Computed values

According to PET-OMat-S (machine-learned potential), Al1 C4 Si1 V6 (P6̄m2) has a G_H of 141.9 GPa, a modulus of elasticity (Hill average) of 343.8 GPa, an elastic stiffness constant C11 of 361.9 GPa, an elastic stiffness constant C12 of 81.76 GPa, an elastic stiffness constant C13 of 134.3 GPa and an elastic stiffness constant C33 of 370.4 GPa.
According to WC, Ge1 Pd3 (Pm3̄m) (remark: doubtful) has a DOS near E_F (about ±0.2 eV) of 0.278 states/eV per atom.
According to DFT (PBEsol), As1 Cl1 Hg2 (P3m1) has a cell parameter a of 4.104 Å, a c of 7.164 Å, a mass density of 8.129 g/cm3 and an average nearest-neighbor distance ⟨d_NN⟩ of 2.678 Å.
According to DFT (LDA), Ag1 F2 Li1 (I4₁/amd) has a volume of 11 A^3/atom.
At the DFT (PBE) level, ScGe (Cmcm) shows a DOS near E_F (about ±0.2 eV) of 0.519 states/eV per atom, a Fermi-surface average of v_F of 4.348 10⁵ m/s, an unscreened plasma energy averaged over polarisation directions of 3.816 eV and a product of resistivity and electron mean free path, averaged over directions of 15.85 10⁻¹⁶ Ω m².
According to DFT (PBE), La1 Nb2 O8 Sc1 (I4̄) (uniaxial strain ∥ [001]: +1.5%) (remark: doubtful) has an average electron effective mass of 2.11 m0.
According to TPSS, Fe1 Pd1 (P6₃/mmc) has a magnetic moment of 1.6 μB/atom. Experiment gives Fe0.5Pd0.5 (alloy, Fm-3m) a saturation moment per atom of 1.586 μB.
At the PBE+U level, F9 Fe2 Na3 Zn1 (P4/mmm) shows an E_f of -2.7 eV per atom.